DFT results

Within PBE+D3(BJ), the (100) surface of Ga2Al3P2As3 (Imm2) (6.0 Å film) is found to have an ionisation energy of 5.35 eV.

half-Heusler PdScSb (F-43m, No. 216) was studied in GGA-PBEsol, where its E_form equals -1.07 eV/atom.

A (100)-oriented surface of tetragonal TiSrO3 (5.6 Å thick film) was studied in HSE03, where its calculated band gap Eg equals 4.40 eV. Experiment gives bulk TiSrO3 (perovskite, I4/mcm) a band gap of 3.26 eV (single crystal, 3 K, optical absorption).

Within GGA-PBE, neutral vanadium on the Ir site (site 1 of 2) in tetragonal Ir3V (I4/mmm, No. 139) (Ir-rich limit, 32-atom supercell) (remark: doubtful: it includes the strain energy of another functional's geometry) is found to have an E_f of 1.28 eV.